Relaxed structures from a DFT study of interstitial Au in InN (P63mc)

They can include metastable forms and reference structures, such as a clean host or a free molecule. Learned potentials proposed many of the starting structures, and made any amorphous part.

A periodic cell (AuIn36N36, charge +3), relaxed in r2SCAN with forces of up to 0.16 eV/Å left:
73
Lattice="10.6423 0 0 5.3212 9.2165 0 0 0 11.4437" pbc="T T T"
In 3.512 2.008 0.043
In 7.058 2.036 0.003
Au 0.099 0.05 1.026
N 5.341 5.092 2.147
N 7.112 8.195 2.136
N 10.705 8.235 2.149
N 14.418 8.321 2.103
N 3.574 2.063 2.184
N 7.093 2.072 2.159
N 10.651 2.161 2.162
N 8.889 5.158 2.15
N 12.481 5.183 2.15
In 12.47 7.215 2.828
In 5.338 1.064 2.887
In 3.577 4.098 2.877
In 7.119 4.109 2.853
In 10.683 4.212 2.885
In 8.951 7.18 2.861
In 1.855 1.116 2.972
In 8.831 1.171 2.97
In 5.398 7.042 2.975
N 5.325 1.064 5.042
N 3.57 4.081 5.031
N 7.116 4.102 5.005
N 10.675 4.135 5.03
N 8.893 7.204 5.004
N 12.482 7.217 4.967
N 1.774 1.037 5.089
N 8.889 1.066 5.095
N 5.356 7.157 5.099
In 5.342 5.082 5.734
In 8.87 5.138 5.676
In 12.47 5.158 5.676
In 10.688 8.231 5.669
In 14.232 8.224 5.739
In 3.553 2.056 5.78
In 7.09 2.08 5.751
In 10.665 2.097 5.763
In 7.127 8.207 5.755
N 8.85 5.11 7.831
N 12.447 5.123 7.832
N 10.663 8.205 7.824
N 7.073 2.043 7.913
N 10.637 2.068 7.943
N 5.315 5.05 7.887
N 7.105 8.17 7.934
N 14.2 8.191 7.909
N 3.492 2.002 7.962
In 8.85 1.03 8.538
In 10.653 4.159 8.477
In 5.319 7.1 8.491
In 8.927 7.145 8.476
In 12.401 7.155 8.496
In 1.714 0.983 8.614
In 5.304 1.01 8.579
In 3.53 4.069 8.579
In 7.106 4.087 8.579
N 10.663 4.273 10.644
N 9.019 7.102 10.646
N 5.282 1.021 10.748
N 8.863 1.034 10.746
N 3.52 4.031 10.749
N 7.121 4.075 10.749
N 5.332 7.048 10.67
N 12.371 7.138 10.674
N 1.627 0.925 10.947
In 7.243 7.916 11.233
In 14.119 8.085 11.194
In 10.539 2.346 11.294
In 5.31 5.028 11.432
In 8.866 5.118 11.434
In 12.458 5.134 11.431
In 10.676 8.211 11.428

A periodic cell (AuIn36N36, charge +1), relaxed in r2SCAN:
73
Lattice="10.6423 0 0 5.3212 9.2165 0 0 0 11.4437" pbc="T T T"
N 10.106 2.301 1.839
Au 0.535 0.592 1.903
N 3.68 2.054 2.143
N 7.052 2.096 2.106
N 5.33 5.109 2.147
N 8.871 5.119 2.134
N 12.427 5.066 2.144
N 7.142 8.114 2.129
N 10.656 8.174 2.149
N 14.136 8.156 2.16
In 5.443 1.001 2.814
In 3.574 4.087 2.844
In 7.107 4.107 2.831
In 10.648 4.077 2.821
In 8.943 7.091 2.841
In 12.4 7.102 2.84
In 8.683 1.01 2.899
In 5.287 7.113 2.868
In 2.547 0.8 3.341
N 5.327 1.015 4.993
N 8.87 1.013 5.036
N 3.576 4.091 5.008
N 7.109 4.094 4.997
N 10.674 4.071 4.988
N 5.335 7.161 5.017
N 8.884 7.175 5.002
N 12.418 7.152 5.001
N 1.89 0.99 5.294
In 10.662 2.032 5.683
In 7.1 2.062 5.715
In 5.344 5.116 5.714
In 8.893 5.102 5.668
In 12.445 5.109 5.691
In 10.666 8.189 5.714
In 14.192 8.165 5.695
In 7.101 8.09 5.806
In 3.679 2.126 5.862
N 8.871 5.116 7.824
N 12.456 5.113 7.849
N 14.201 8.155 7.847
N 7.085 2.048 7.862
N 10.644 2.042 7.853
N 5.335 5.108 7.875
N 7.108 8.146 7.94
N 10.661 8.187 7.874
N 3.601 2.061 7.972
In 1.794 1.014 8.486
In 8.855 0.991 8.481
In 10.66 4.119 8.473
In 5.357 1 8.617
In 3.567 4.113 8.613
In 7.113 4.093 8.556
In 5.311 7.144 8.585
In 8.908 7.138 8.566
In 12.43 7.152 8.563
N 1.776 1.045 10.65
N 8.84 0.991 10.628
N 10.669 4.193 10.624
N 7.123 4.1 10.721
N 8.918 7.158 10.726
N 12.447 7.162 10.729
N 5.337 1.015 10.772
N 3.572 4.085 10.773
N 5.336 7.16 10.75
In 10.581 2.141 11.135
In 7.143 8.184 11.306
In 3.536 2.024 11.411
In 7.13 2.05 11.395
In 5.351 5.111 11.429
In 8.893 5.114 11.415
In 12.442 5.121 11.418
In 10.681 8.181 11.421
In 14.205 8.202 11.42

A periodic cell (AuIn36N36, charge +2, atomic moments summing to 0.8 μB), relaxed in r2SCAN with forces of up to 0.11 eV/Å left:
73
Lattice="10.6423 0 0 5.3212 9.2165 0 0 0 11.4437" pbc="T T T"
N 10.123 2.309 1.836
Au 0.51 0.588 1.914
N 3.701 2.051 2.139
N 7.091 2.095 2.092
N 12.418 5.048 2.138
N 5.326 5.106 2.143
N 8.857 5.137 2.128
N 7.135 8.14 2.123
N 10.665 8.178 2.146
N 14.139 8.14 2.159
In 5.461 1 2.821
In 3.572 4.081 2.848
In 7.102 4.113 2.834
In 10.62 4.114 2.841
In 8.94 7.107 2.841
In 12.395 7.09 2.844
In 8.678 0.975 2.927
In 5.293 7.102 2.878
In 2.552 0.806 3.338
N 5.335 1.017 4.991
N 8.874 1.01 5.047
N 3.576 4.09 5.008
N 7.109 4.093 4.994
N 10.668 4.072 4.994
N 12.42 7.148 5
N 5.34 7.161 5.02
N 8.884 7.181 4.997
N 1.891 0.993 5.287
In 10.668 2.034 5.694
In 7.103 2.066 5.723
In 5.344 5.115 5.715
In 8.886 5.111 5.671
In 12.447 5.107 5.696
In 10.669 8.189 5.711
In 14.194 8.156 5.703
In 7.103 8.095 5.808
In 3.681 2.126 5.862
N 8.868 5.12 7.823
N 7.088 2.048 7.869
N 10.645 2.042 7.862
N 5.333 5.107 7.874
N 12.453 5.111 7.851
N 7.107 8.149 7.942
N 10.663 8.185 7.87
N 14.201 8.153 7.852
N 3.601 2.059 7.972
In 1.798 1.013 8.489
In 8.856 0.987 8.48
In 10.653 4.122 8.472
In 5.357 0.996 8.61
In 3.566 4.111 8.611
In 7.111 4.096 8.552
In 5.312 7.142 8.584
In 8.908 7.141 8.562
In 12.428 7.149 8.561
N 8.84 0.988 10.634
N 10.662 4.195 10.626
N 1.774 1.043 10.66
N 7.12 4.101 10.717
N 8.918 7.162 10.723
N 12.444 7.159 10.728
N 5.335 1.014 10.767
N 3.571 4.083 10.771
N 5.335 7.159 10.75
In 10.584 2.142 11.113
In 7.143 8.18 11.297
In 3.541 2.027 11.409
In 7.126 2.053 11.373
In 5.347 5.111 11.425
In 8.887 5.121 11.409
In 12.441 5.117 11.411
In 10.682 8.181 11.418
In 14.203 8.192 11.416

A periodic cell (AuIn36N36, charge +1), relaxed in r2SCAN with forces of up to 0.12 eV/Å left:
73
Lattice="10.6423 0 0 5.3212 9.2165 0 0 0 11.4437" pbc="T T T"
In 8.862 5.119 0.047
In 12.412 5.141 0.048
In 5.307 5.158 0.045
In 7.073 8.204 0.014
In 14.193 8.194 0.042
In 10.621 2.079 0.051
In 4.988 0.846 1.742
N 3.33 2.134 1.916
N 10.592 7.986 1.916
N 7.031 2.033 2.092
N 10.594 2.067 2.208
N 5.307 5.123 2.207
N 8.845 5.098 2.204
N 12.421 5.139 2.205
N 7.08 8.204 2.185
N 14.166 8.209 2.203
In 1.734 1.043 2.855
In 8.841 1.035 2.879
In 3.545 4.063 2.859
In 7.076 4.101 2.883
In 10.643 4.117 2.872
In 5.295 7.177 2.87
In 8.847 7.153 2.855
In 12.372 7.207 2.856
Au 6.038 1.48 3.917
N 1.834 1.066 5.022
N 3.577 4.106 5.035
N 10.676 4.136 5.028
N 5.332 7.197 5.026
N 8.915 7.23 5.024
N 12.421 7.223 5.031
N 8.916 1.089 5.074
N 7.157 4.136 5.08
In 10.706 2.098 5.71
In 5.355 5.149 5.712
In 8.926 5.183 5.713
In 12.447 5.162 5.675
In 7.108 8.223 5.685
In 14.211 8.241 5.711
N 5.405 1.095 5.791
In 3.527 2.113 5.847
In 10.669 8.176 5.84
In 7.35 2.212 6.091
N 12.405 5.137 7.839
N 7.074 8.203 7.844
N 10.623 2.087 7.875
N 8.876 5.118 7.876
N 5.335 5.153 7.878
N 14.205 8.221 7.877
N 3.494 2.094 8.049
N 10.636 8.158 8.042
N 7.149 2.1 8.206
In 1.706 1.01 8.55
In 5.304 1.036 8.53
In 8.803 7.153 8.548
In 10.652 4.123 8.588
In 3.543 4.189 8.553
In 5.318 7.189 8.588
In 12.472 7.154 8.551
In 8.944 1.003 8.665
In 7.096 4.204 8.66
N 1.661 0.997 10.701
N 3.542 4.215 10.704
N 8.767 7.117 10.7
N 12.493 7.138 10.703
N 8.881 1.017 10.814
N 7.074 4.145 10.809
N 10.642 4.118 10.767
N 5.31 7.185 10.76
N 5.245 1.002 10.87
In 3.359 2.172 11.154
In 10.631 7.999 11.155
In 7.112 2.083 11.292

A periodic cell (AuIn70N70, charge +1), relaxed in r2SCAN with forces of up to 0.22 eV/Å left:
141
Lattice="10.6423 6.1444 -5.7219 3.5474 12.2887 5.7219 12.4161 -3.0722 5.7219" pbc="T T T"
N 8.872 5.113 -3.561
N 12.412 5.116 -3.58
N 10.6 8.194 -3.555
In 7.094 4.11 -2.884
In 10.64 4.093 -2.866
In 8.849 7.154 -2.864
In 12.366 7.159 -2.885
Au 16.733 7.612 -1.838
N 1.659 0.978 -0.784
N 7.103 4.113 -0.709
N 10.653 4.1 -0.695
N 14.201 4.11 -0.72
N 17.721 4.121 -0.708
N 8.876 7.151 -0.697
N 12.436 7.167 -0.719
N 10.653 10.233 -0.666
N 14.206 10.209 -0.707
N 12.408 13.312 -0.677
In 3.332 2.161 -0.278
In 7.142 2.073 -0.114
In 10.651 2.061 0.011
In 14.176 2.06 -0.018
In 5.333 5.116 0.014
In 8.886 5.118 0.011
In 12.428 5.125 0
In 19.486 5.144 0.022
N 16.034 7.207 -0.002
In 7.109 8.156 0.021
In 10.648 8.171 -0.018
In 15.974 11.227 0.022
In 12.444 11.26 -0.025
In 14.188 14.33 -0.009
In 15.957 5.069 0.086
In 14.144 8.208 0.087
In 8.895 11.266 0.053
In 17.992 8.337 0.356
In 4.989 0.829 1.725
N 3.335 2.108 1.916
N 7.101 2.05 2.09
N 14.161 2.063 2.146
N 17.756 2.067 2.142
N 10.642 8.157 2.146
N 12.444 11.268 2.142
N 10.642 2.055 2.182
N 1.793 5.113 2.197
N 5.326 5.086 2.18
N 8.876 5.114 2.182
N 12.414 5.117 2.169
N 19.497 5.129 2.193
N 7.086 8.137 2.178
N 21.31 8.201 2.208
N 8.87 11.246 2.244
N 15.966 11.245 2.193
N 19.532 11.279 2.208
N 10.624 14.324 2.218
N 14.186 14.341 2.16
N 17.719 14.296 2.166
N 15.953 5.071 2.252
N 14.143 8.205 2.252
N 17.82 8.238 2.449
In 15.96 1.089 2.791
In 3.563 4.043 2.848
In 15.958 7.163 2.804
In 7.037 10.197 2.775
In 10.699 10.203 2.792
In 12.429 13.302 2.838
In 17.706 16.342 2.836
In 8.893 1.026 2.892
In 12.417 1.028 2.874
In 7.11 4.115 2.892
In 10.649 4.098 2.883
In 14.166 4.088 2.902
In 17.741 4.091 2.9
In 5.3 7.14 2.866
In 12.399 7.149 2.903
In 8.874 7.165 2.874
In 23.078 7.162 2.881
In 14.189 10.243 2.901
In 21.29 10.242 2.91
In 8.851 13.301 2.88
In 15.941 13.299 2.858
In 19.516 13.329 2.88
In 19.594 7.138 2.974
In 17.754 10.324 2.974
N 7 10.161 4.938
N 10.592 -2.049 5.035
N 12.455 1.019 5.042
N 15.964 1.124 4.953
N 5.298 7.121 5.035
N 8.886 7.2 5.042
N 15.956 7.162 5.003
N 3.528 10.227 5.019
N 10.732 10.186 4.954
N 12.437 13.308 5.013
N 15.954 13.324 5.024
N 23.056 13.302 5.045
N 8.93 1.061 5.091
N 7.16 4.126 5.09
N 10.664 4.106 5.054
N 14.185 4.106 5.064
N 17.747 4.086 5.061
N 19.547 7.149 5.127
N 12.424 7.155 5.064
N 21.282 10.237 5.085
N 14.188 10.251 5.062
N 17.741 10.278 5.127
N 19.511 13.322 5.055
N 8.802 13.271 5.157
In 8.861 11.017 5.444
In 12.36 -1.03 5.719
In 15.97 5.13 5.716
In 7.064 8.143 5.719
In 14.204 8.19 5.716
In 17.724 8.183 5.669
In 5.299 11.249 5.692
In 12.42 11.274 5.736
In 15.941 11.292 5.744
In 23.06 11.263 5.747
In 24.828 14.335 5.714
In 21.296 14.359 5.697
In 10.714 2.065 5.76
In 14.196 2.077 5.754
In 12.428 5.124 5.765
In 8.921 5.17 5.759
In 10.673 8.179 5.753
In 19.527 11.284 5.775
N 8.816 11.047 7.637
N 17.704 8.172 7.84
N 12.414 5.117 7.93
N 15.96 5.108 7.892
N 10.647 8.209 7.919
N 14.179 8.194 7.892
N 12.39 11.284 7.903
N 15.913 11.282 7.9
N 19.497 11.273 7.966
In 17.672 10.21 8.498
In 14.192 4.092 8.597
In 12.416 7.169 8.597
In 15.945 7.156 8.571
In 14.156 10.234 8.588
In 10.605 10.276 8.569

A periodic cell (AuIn36N36, charge +1), relaxed in HSE06 with forces of up to 0.15 eV/Å left:
73
Lattice="10.6423 0 0 5.3212 9.2165 0 0 0 11.4437" pbc="T T T"
In 10.618 2.075 0.044
In 8.86 5.12 0.042
In 12.409 5.138 0.039
In 5.305 5.155 0.038
In 7.073 8.203 0.013
In 14.191 8.196 0.039
In 5.003 0.856 1.73
N 3.344 2.126 1.929
N 10.591 8.002 1.929
N 7.043 2.04 2.111
N 10.598 2.065 2.203
N 5.306 5.125 2.2
N 8.845 5.103 2.2
N 12.417 5.14 2.197
N 7.081 8.205 2.183
N 14.168 8.207 2.201
In 1.737 1.042 2.856
In 8.85 1.032 2.883
In 3.543 4.068 2.856
In 7.076 4.111 2.886
In 10.641 4.115 2.873
In 5.299 7.176 2.874
In 8.847 7.157 2.857
In 12.373 7.207 2.857
Au 6.055 1.484 3.915
N 1.828 1.064 5.025
N 3.573 4.108 5.032
N 10.671 4.135 5.031
N 5.331 7.197 5.031
N 8.912 7.228 5.026
N 12.418 7.22 5.033
N 8.913 1.085 5.08
N 7.153 4.139 5.083
In 10.702 2.094 5.714
In 5.349 5.148 5.715
In 8.919 5.183 5.716
In 12.444 5.16 5.681
In 7.108 8.222 5.69
In 14.208 8.238 5.717
N 5.4 1.095 5.766
In 3.527 2.111 5.833
In 10.666 8.181 5.831
In 7.342 2.212 6.082
N 12.404 5.135 7.845
N 10.627 2.084 7.879
N 8.875 5.121 7.88
N 5.333 5.151 7.883
N 7.075 8.203 7.851
N 14.203 8.22 7.884
N 3.498 2.092 8.031
N 10.638 8.161 8.03
N 7.15 2.102 8.19
In 5.305 1.036 8.514
In 1.715 1.013 8.552
In 10.649 4.121 8.591
In 3.541 4.18 8.552
In 5.317 7.188 8.589
In 8.811 7.156 8.551
In 12.466 7.154 8.553
In 8.94 1.006 8.661
In 7.096 4.2 8.658
N 1.667 1 10.703
N 3.539 4.206 10.704
N 8.774 7.121 10.702
N 12.488 7.139 10.705
N 8.875 1.019 10.81
N 7.074 4.14 10.806
N 10.639 4.115 10.768
N 5.309 7.185 10.761
N 5.249 1.003 10.87
In 3.361 2.168 11.17
In 10.633 8 11.169
In 7.111 2.082 11.31

A periodic cell (AuIn36N36, charge +3), relaxed in HSE06 with forces of up to 0.17 eV/Å left:
73
Lattice="10.6423 0 0 5.3212 9.2165 0 0 0 11.4437" pbc="T T T"
In 7.073 2.035 0.011
In 3.518 2.009 0.052
Au 0.106 0.045 1.029
N 8.88 5.165 2.146
N 12.472 5.181 2.148
N 7.065 8.217 2.123
N 10.695 8.233 2.144
N 14.447 8.337 2.084
N 3.571 2.065 2.193
N 7.094 2.07 2.166
N 10.644 2.153 2.161
N 5.338 5.095 2.151
In 8.936 7.185 2.849
In 12.439 7.198 2.844
In 5.339 1.06 2.89
In 3.572 4.105 2.877
In 7.114 4.108 2.857
In 10.672 4.205 2.878
In 1.849 1.133 2.979
In 8.833 1.17 2.969
In 5.385 7.04 2.979
N 5.33 1.058 5.043
N 3.568 4.087 5.03
N 7.115 4.099 5.01
N 10.672 4.135 5.024
N 8.887 7.204 4.992
N 12.474 7.212 4.976
N 1.78 1.043 5.092
N 8.889 1.061 5.089
N 5.352 7.156 5.096
In 5.341 5.082 5.738
In 8.87 5.138 5.677
In 12.464 5.149 5.686
In 7.123 8.206 5.741
In 10.677 8.227 5.679
In 14.227 8.221 5.733
In 3.564 2.061 5.776
In 7.093 2.075 5.754
In 10.661 2.098 5.751
N 8.854 5.109 7.833
N 12.447 5.121 7.841
N 10.662 8.205 7.835
N 7.086 2.036 7.917
N 10.644 2.065 7.932
N 5.318 5.053 7.888
N 7.106 8.172 7.922
N 14.202 8.189 7.904
N 3.505 2.007 7.957
In 8.865 1.025 8.542
In 10.653 4.152 8.478
In 5.321 7.101 8.489
In 8.924 7.144 8.474
In 12.403 7.155 8.495
In 1.726 0.988 8.585
In 5.312 1.014 8.585
In 3.535 4.069 8.586
In 7.107 4.083 8.58
N 10.664 4.266 10.649
N 9.012 7.106 10.649
N 5.332 7.055 10.667
N 12.374 7.14 10.676
N 5.292 1.025 10.757
N 8.894 1.022 10.766
N 3.523 4.031 10.758
N 7.122 4.072 10.752
N 1.623 0.92 10.963
In 7.235 7.925 11.204
In 14.123 8.079 11.194
In 10.558 2.344 11.3
In 5.313 5.034 11.432
In 8.868 5.12 11.43
In 12.459 5.136 11.43
In 10.676 8.214 11.424

A periodic cell (AuIn36N36, charge +2, net moment 1 μB), relaxed in HSE06 with forces of up to 0.13 eV/Å left:
73
Lattice="10.6423 0 0 5.3212 9.2165 0 0 0 11.4437" pbc="T T T"
N 10.218 2.31 1.849
Au 0.427 0.525 1.904
N 3.709 2.059 2.13
N 7.149 2.078 2.106
N 12.405 5.045 2.138
N 5.327 5.085 2.145
N 8.839 5.16 2.121
N 7.096 8.166 2.118
N 10.655 8.187 2.148
N 14.154 8.121 2.157
In 5.465 1.015 2.817
In 7.104 4.103 2.841
In 8.919 7.133 2.842
In 12.39 7.093 2.838
In 3.563 4.086 2.852
In 10.591 4.191 2.864
In 5.285 7.062 2.904
In 8.651 0.915 2.984
In 2.507 0.857 3.284
N 5.345 1.02 4.988
N 3.574 4.089 5.011
N 7.112 4.088 4.999
N 10.658 4.077 4.999
N 5.341 7.149 5.037
N 12.423 7.149 4.995
N 8.882 7.178 4.996
N 8.88 0.998 5.076
N 1.885 1 5.238
In 10.67 2.039 5.7
In 7.104 2.063 5.736
In 5.345 5.102 5.728
In 8.875 5.115 5.69
In 12.445 5.11 5.696
In 14.195 8.141 5.725
In 10.667 8.192 5.705
In 3.675 2.114 5.846
In 7.106 8.114 5.793
N 8.865 5.123 7.837
N 12.453 5.115 7.848
N 7.097 2.047 7.878
N 10.656 2.044 7.866
N 5.334 5.103 7.882
N 7.108 8.155 7.927
N 10.665 8.187 7.864
N 14.201 8.153 7.868
N 3.604 2.057 7.955
In 1.809 1.013 8.499
In 8.864 0.988 8.488
In 10.656 4.131 8.469
In 5.36 0.998 8.603
In 3.564 4.108 8.603
In 7.11 4.094 8.562
In 5.319 7.139 8.577
In 8.909 7.151 8.553
In 12.426 7.151 8.563
N 10.658 4.188 10.625
N 1.793 1.036 10.669
N 8.864 0.995 10.65
N 7.118 4.098 10.727
N 5.337 7.156 10.744
N 8.918 7.166 10.717
N 12.441 7.16 10.732
N 5.349 1.017 10.762
N 3.565 4.088 10.764
In 10.615 2.135 11.071
In 7.142 8.172 11.285
In 3.557 2.031 11.395
In 7.136 2.05 11.374
In 5.343 5.109 11.422
In 8.883 5.124 11.393
In 12.434 5.116 11.404
In 10.679 8.187 11.415
In 14.202 8.185 11.403

A periodic cell (AuIn36N36, charge +1), relaxed in DD-RSH-CAM with forces of up to 0.16 eV/Å left:
73
Lattice="10.6423 0 0 5.3212 9.2165 0 0 0 11.4437" pbc="T T T"
In 10.619 2.075 0.044
In 8.86 5.12 0.041
In 12.409 5.138 0.038
In 5.305 5.154 0.037
In 7.073 8.204 0.012
In 14.191 8.196 0.038
In 5.01 0.86 1.728
N 3.347 2.125 1.928
N 10.592 8.005 1.928
N 7.042 2.04 2.107
N 10.599 2.064 2.203
N 5.306 5.124 2.2
N 8.845 5.104 2.2
N 12.417 5.139 2.198
N 7.081 8.205 2.183
N 14.168 8.207 2.201
In 1.739 1.043 2.855
In 8.85 1.033 2.881
In 3.543 4.069 2.856
In 7.077 4.11 2.883
In 10.64 4.115 2.872
In 5.299 7.176 2.874
In 8.848 7.158 2.856
In 12.373 7.206 2.856
Au 6.056 1.484 3.92
N 1.827 1.065 5.025
N 3.573 4.107 5.033
N 10.67 4.134 5.031
N 5.331 7.197 5.031
N 8.912 7.227 5.026
N 12.417 7.221 5.034
N 8.909 1.086 5.079
N 7.152 4.136 5.082
In 10.699 2.092 5.712
In 5.35 5.147 5.715
In 8.917 5.181 5.714
In 12.443 5.159 5.68
In 7.108 8.222 5.689
In 14.207 8.238 5.716
N 5.4 1.095 5.778
In 3.527 2.11 5.836
In 10.665 8.182 5.835
In 7.339 2.21 6.085
N 12.404 5.135 7.844
N 10.626 2.084 7.878
N 8.875 5.12 7.879
N 5.333 5.151 7.883
N 7.074 8.202 7.851
N 14.203 8.219 7.884
N 3.497 2.092 8.035
N 10.637 8.159 8.034
N 7.15 2.102 8.195
In 5.306 1.036 8.514
In 1.714 1.013 8.552
In 10.648 4.12 8.589
In 3.541 4.181 8.552
In 5.317 7.188 8.588
In 8.81 7.155 8.55
In 12.466 7.153 8.553
In 8.94 1.006 8.661
In 7.096 4.201 8.658
N 1.667 1 10.703
N 3.538 4.207 10.703
N 8.774 7.122 10.702
N 12.488 7.138 10.705
N 8.877 1.018 10.809
N 7.075 4.142 10.806
N 10.639 4.115 10.768
N 5.31 7.185 10.762
N 5.25 1.004 10.871
In 3.362 2.168 11.168
In 10.633 8.001 11.167
In 7.113 2.083 11.307

A periodic cell (AuIn36N36, charge +3), relaxed in DD-RSH-CAM with forces of up to 0.17 eV/Å left:
73
Lattice="10.6423 0 0 5.3212 9.2165 0 0 0 11.4437" pbc="T T T"
In 7.076 2.037 0.01
In 3.522 2.012 0.051
Au 0.1 0.041 1.025
N 8.88 5.162 2.148
N 12.47 5.177 2.149
N 7.067 8.218 2.123
N 10.692 8.232 2.145
N 14.434 8.331 2.083
N 3.571 2.065 2.193
N 7.094 2.069 2.167
N 10.645 2.149 2.161
N 5.338 5.096 2.152
In 12.433 7.193 2.846
In 5.34 1.06 2.889
In 3.573 4.105 2.876
In 7.113 4.108 2.856
In 10.671 4.201 2.88
In 8.936 7.182 2.852
In 1.847 1.131 2.975
In 8.834 1.167 2.966
In 5.383 7.045 2.975
N 5.331 1.057 5.042
N 3.569 4.088 5.03
N 7.114 4.1 5.011
N 10.672 4.135 5.027
N 8.888 7.203 4.996
N 12.473 7.211 4.979
N 1.782 1.044 5.091
N 8.889 1.06 5.089
N 5.352 7.157 5.096
In 10.661 2.096 5.749
In 5.341 5.084 5.737
In 8.87 5.137 5.678
In 12.464 5.147 5.686
In 7.123 8.206 5.74
In 10.676 8.228 5.68
In 14.226 8.22 5.734
In 3.565 2.062 5.772
In 7.094 2.075 5.753
N 8.854 5.109 7.834
N 12.447 5.12 7.842
N 10.661 8.205 7.836
N 7.086 2.037 7.917
N 10.644 2.064 7.932
N 5.319 5.054 7.889
N 7.106 8.172 7.923
N 14.201 8.188 7.907
N 3.508 2.009 7.955
In 8.865 1.025 8.543
In 10.653 4.151 8.479
In 5.322 7.104 8.492
In 8.924 7.144 8.474
In 12.402 7.154 8.494
In 1.729 0.99 8.579
In 5.313 1.014 8.585
In 3.537 4.071 8.585
In 7.107 4.084 8.58
N 10.664 4.266 10.649
N 9.013 7.105 10.649
N 5.334 7.064 10.671
N 12.369 7.138 10.674
N 5.295 1.025 10.757
N 8.897 1.022 10.768
N 3.525 4.034 10.758
N 7.122 4.074 10.753
N 1.63 0.924 10.955
In 7.239 7.933 11.206
In 14.117 8.078 11.193
In 10.564 2.342 11.301
In 5.315 5.04 11.432
In 8.869 5.121 11.43
In 12.458 5.135 11.43
In 10.674 8.213 11.424

A periodic cell (AuIn36N36, charge +2, net moment 1 μB), relaxed in DD-RSH-CAM with forces of up to 0.12 eV/Å left:
73
Lattice="10.6423 0 0 5.3212 9.2165 0 0 0 11.4437" pbc="T T T"
N 10.209 2.322 1.841
Au 0.427 0.526 1.885
N 3.702 2.054 2.133
N 7.149 2.076 2.107
N 12.405 5.048 2.139
N 5.325 5.082 2.147
N 8.838 5.158 2.121
N 7.098 8.159 2.121
N 10.656 8.187 2.148
N 14.159 8.124 2.159
In 5.462 1.017 2.815
In 7.104 4.101 2.841
In 8.921 7.131 2.84
In 12.395 7.097 2.837
In 3.561 4.082 2.852
In 10.591 4.197 2.866
In 5.289 7.062 2.903
In 8.657 0.919 2.985
In 2.499 0.84 3.281
N 5.343 1.021 4.987
N 3.573 4.089 5.012
N 7.111 4.088 5
N 10.658 4.078 5.002
N 5.342 7.149 5.038
N 8.882 7.179 4.996
N 12.424 7.151 4.995
N 8.88 0.999 5.08
N 1.883 0.999 5.24
In 10.67 2.04 5.702
In 7.102 2.062 5.736
In 5.343 5.102 5.727
In 8.873 5.116 5.691
In 12.446 5.111 5.696
In 14.196 8.141 5.726
In 10.668 8.193 5.703
In 3.672 2.112 5.843
In 7.106 8.113 5.795
N 8.863 5.123 7.837
N 12.454 5.116 7.848
N 7.096 2.046 7.879
N 10.656 2.045 7.871
N 5.333 5.102 7.883
N 7.107 8.154 7.93
N 10.665 8.187 7.864
N 14.202 8.153 7.869
N 3.604 2.056 7.955
In 1.81 1.012 8.498
In 8.862 0.988 8.488
In 10.657 4.134 8.466
In 5.359 0.999 8.604
In 3.564 4.107 8.603
In 7.109 4.093 8.562
In 5.319 7.138 8.578
In 8.91 7.151 8.553
In 12.427 7.152 8.562
N 10.66 4.192 10.622
N 1.794 1.035 10.669
N 8.865 0.996 10.651
N 7.118 4.098 10.728
N 5.338 7.155 10.746
N 8.921 7.165 10.717
N 12.443 7.161 10.733
N 5.35 1.018 10.763
N 3.565 4.088 10.765
In 10.617 2.138 11.063
In 7.144 8.169 11.286
In 3.557 2.031 11.396
In 7.137 2.05 11.375
In 5.343 5.108 11.424
In 8.884 5.123 11.392
In 12.434 5.117 11.405
In 10.68 8.187 11.416
In 14.203 8.186 11.404
